First-principles data

Experiment gives unstrained AgGaS2 (I-42d) a volume of 21.15 Å³/atom (diffraction). According to PET-OMAD-S+D3(BJ) (machine-learned potential), tetragonal AgGaS2 (biaxial ε∥ = -2%, (001) plane) has a mean atomic volume of 20 Å3/atom.

As measured, unstrained WSe2 (P63/mmc) has a volume of 20.15 Å³/atom (diffraction). At the GFN1-xTB (tight binding) level, 2H-WSe2 (biaxial ε∥ = -1.5%, (0001) plane) shows a mean atomic volume of 18 Å3/atom.

According to DFT-PBE, CuSeS (Pca21) (+3% biaxial strain in the (001) plane) has a mean atomic volume of 19 Å3/atom.

According to DFT-PBE, InGaS3 (R-3) (uniaxial strain ε = +0.75% along [0001]) has a mean atomic volume of 21 Å3/atom.

At the DFT-PBEsol level, spinel Ni3O4 shows a mean atomic volume of 9 Å3/atom.

At the DFT-PBEsol level, KLaSn2O6 (P4/mmm) (P = 2.5 GPa) shows a mean atomic volume of 13 Å3/atom.

According to MACE-MPA-0 (machine-learned potential), Ti2RuCu (P4/mmm) has a mean atomic volume of 14 Å3/atom.

According to rev-vdW-DF2, Al3Fe (Pm-3m) (biaxial ε∥ = -3.6%, (110) plane) (remark: doubtful) has a mean atomic volume of 13 Å3/atom.

Experimentally, HfN (Fm-3m) has a volume of 11.53 Å³/atom (diffraction). According to DFT (LDA), rock salt HfN has a mean atomic volume of 11 Å3/atom.

According to PET-OMat-S (machine-learned potential), NaCl-type SnAs has a mean atomic volume of 24 Å3/atom.

At the SevenNet-0 (machine-learned potential) level, Sn4Ge3C (P-43m) (P = 4.5 GPa) shows a mean atomic volume of 24 Å3/atom.

According to DFT-PBEsol, Hf2TiNbN4 (R3m) has a mean atomic volume of 11 Å3/atom.